Compound	Symmetry	System	Functional	Result	lab value
VO$_{2}$	I4/mmm, no. 139	+1% biaxial (100) strain at constant perpendicular cell length	DFT (PBEsol)	net magnetic moment μ 0.3 μ_B/atom	-
α-WP$_{2}$	-	uniaxial strain ε = +1.5% along [010]	DFT (PBE)	N(E) within ~0.2 eV of E$_{F}$ 0.296 states/eV per atom	-
LaNi$_{2}$	P6/mmm, no. 191	-	DFT (PBEsol)	N(E) within ~0.2 eV of E$_{F}$ 1.108 states/eV per atom; average Fermi velocity 2.178 10⁵ m/s	-
W2S3Se	-	sheet, +1% uniaxial strain in its plane, at right angles to a shortest lattice vector	DFT (LDA)	computed E$_{g}$ 1.8 eV	-
Ga$_{3}$Al$_{4}$P$_{2}$As$_{5}$	Cm, no. 8	under biaxial strain of -1% in the (010) plane	DFT (PBEsol)	effective mass of electrons 0.33 m₀	-
LaGaO3	Pm-3m	-	DFT (PBEsol)	effective mass of electrons 0.56 m₀	-
Ba$_{3}$Al$_{2}$Si$_{2}$	Immm, no. 71	under biaxial strain of +1% in the (001) plane	DFT (PBEsol)	V/N 31 A^3/atom	unstrained Ba3Al2Si2 (Immm): volume = 29.86 Å³/atom (diffraction)
Ru$_{2}$Co$_{5}$Ge$_{2}$Si$_{2}$	P3m1, no. 156	-	WC	net magnetic moment μ 0.2 μ_B/atom	-